Computed values

PtZrHfSe$_{3}$STe$_{2}$ (space group No. 8) was studied in r2SCAN+D3(BJ), where its ρ$_{calc}$ equals 7.239 g/cm³, its avg. NN distance r$_{NN}$ equals 2.582 Å, its a equals 18.98 Å, its unit-cell parameter b equals 3.802 Å, its c equals 6.292 Å and its lattice parameter β (conventional cell) equals 91.84 deg.
GeSb$_{2}$S$_{2}$Te$_{2}$ (space group No. 160) was studied in DFT-LDA, where its V/N equals 25.6 A^3/atom.
SrLiSb (space group No. 194) was studied in HSE06 hybrid DFT, where its calculated minimum direct energy gap equals 1.805 eV and its median optical transition energy equals 3.770 eV.
Within r2SCAN meta-GGA, K$_{2}$Na$_{2}$SSe (space group No. 99) is found to have a calculated energy gap of 2.11 eV.
Zn$_{2}$BeS$_{3}$ (space group No. 44) (under 3 GPa pressure) was studied in r2SCAN meta-GGA (remark: without LO-TO splitting), where its highest optical phonon frequency at Γ equals 561 cm-1.
CsSbTe$_{2}$ (space group No. 160) was studied in DFT (PBEsol), where its calculated energy gap equals 0.67 eV.
Within optB88-vdW, Ag5AuZn4 (space group C2) (remark: doubtful: it includes the strain energy of another functional's geometry) is found to have an enthalpy of formation of -0.04 eV/atom.
Within MACE-MPA-0 (machine-learned potential), CuPt$_{2}$LaSi$_{2}$ (space group No. 164) is found to have a C44 of 28.51 GPa, a ν (Hill average) of 0.403, an aggregate compressional wave velocity V$_{P}$ of 3.970 km s⁻¹, an aggregate shear-wave velocity V$_{S}$ of 1.601 km s⁻¹ and a θ$_{D}$ from elastic constants of 206.4 K.
Ba$_{2}$SiSe$_{5}$ (space group No. 8) was studied in DFT (PBEsol), where its hole effective mass (harmonic mean over directions) equals 0.716 m_0, its Hill shear modulus equals 9.85 GPa, its Hill Young's modulus E$_{H}$ equals 26.70 GPa, its ν (Hill average) equals 0.354 and its aggregate compressional wave velocity V$_{P}$ equals 2.988 km s⁻¹.
Within r2SCAN meta-GGA, ScYO$_{4}$ (space group No. 8) (remark: without LO-TO splitting) is found to have a highest optical phonon frequency at Γ of 921 cm-1.
Within DFT (PBEsol), antifluorite Mg2Ge (space group Fm-3m) is found to have a V/N of 21.4 A^3/atom.
ZnAgCuSiSe$_{4}$ (space group No. 82) was studied in HSE06 hybrid DFT, where its V/N equals 22.9 A^3/atom.
Within DFT (PBEsol), SnCu$_{2}$Ba (space group No. 166) (at the lattice parameters of BaAu$_{2}$Sn) is found to have a near-Fermi-level density of states (DOS, window half-width ≈ 0.2 eV) of 0.333 states/eV per atom, a mean magnitude of the group velocity on the Fermi surface of 6.062 10⁵ m/s, a directionally averaged bare plasma frequency of 3.715 eV, an ab-plane unscreened plasma frequency of 4.315 eV, a direction-averaged resistivity scaling figure of merit (ρ$_{0λ}$) of 24.65 10⁻¹⁶ Ω m² and a basal-plane ρλ of 18.96 10⁻¹⁶ Ω m².
Within PBEsol+DMFT, Ru$_{3}$CuNi$_{2}$Pt$_{2}$ (space group No. 69) (biaxial ε$_{∥}$ = -1%, (001) plane) is found to have a calculated energy gap of 0.00 eV.
Ga3Al3P5As (space group P3m1) was studied in PET-MAD-S 1.6 (machine-learned potential), where its softest optical mode frequency at q = 0 (negative if unstable) equals 48.56 cm-1, its mean κ$_{lat}$ (T = 300 K) equals 43.73 W m⁻¹ K⁻¹, its κ$_{L}$ (⊥ c, 300 K) equals 49.69 W m⁻¹ K⁻¹, its c-axis lattice thermal conductivity at 300 K equals 31.84 W m⁻¹ K⁻¹ and its mean phonon thermal conductivity κ$_{ph}$ at 300 K, excluding phonon-isotope scattering equals 44.67 W m⁻¹ K⁻¹.
Within DFT (PBEsol), Cu$_{5}$Fe$_{4}$ (space group No. 139) (remark: without LO-TO splitting) is found to have a highest optical phonon frequency at Γ of 305 cm-1.
TaMoW2 (space group Fm-3m) was studied in HISS, where its mean magnitude of the group velocity on the Fermi surface equals 9.238 10⁵ m/s, its Hill shear modulus equals 117.8 GPa, its Hill Young's modulus E$_{H}$ equals 312.5 GPa, its C11 equals 513.5 GPa, its C12 equals 192.2 GPa and its C44 equals 95.57 GPa.
Within MACE-MPA-0+D3(BJ) (machine-learned potential), Cd$_{2}$BeO$_{3}$ (space group No. 44) (biaxial ε$_{∥}$ = -0.8%, (001) plane) is found to have a softest optical mode frequency at q = 0 (negative if unstable) of 64.68 cm-1.
Within DFT (PBEsol), tetragonal VLaO$_{4}$ (space group No. 141) (uniaxial [001] strain of +3%, laterally clamped) is found to have a ΔE vs. the undeformed cell of 10.89 meV atom⁻¹ and an axial stress under uniaxial loading (tensile positive) of 7.764 GPa.
Within PET-MAD-S 1.6 (machine-learned potential), AlN (space group P42/mnm) is found to have a V/N of 10.8 A^3/atom. In the lab, AlN (P63mc) shows a volume of 10.43 Å³/atom (diffraction).
Al$_{2}$PdNiTa$_{2}$ (space group No. 12) was studied in SevenNet-l3i5 (machine-learned potential), where its enthalpy of formation equals -0.48 eV/atom.
VWSi$_{4}$ (space group No. 129) was studied in HSE06 hybrid DFT, where its enthalpy of formation equals -0.42 eV/atom.
CuNaBa$_{4}$O$_{6}$ (space group No. 12) was studied in DFT (PBEsol), where its K$_{0}$ equals 77 GPa.
Within r2SCAN meta-GGA, BiSbV$_{2}$O$_{8}$ (space group No. 3) is found to have a minimum first-shell distance around V of 1.672 Å and a maximum distance from V to its first-shell neighbors of 1.756 Å.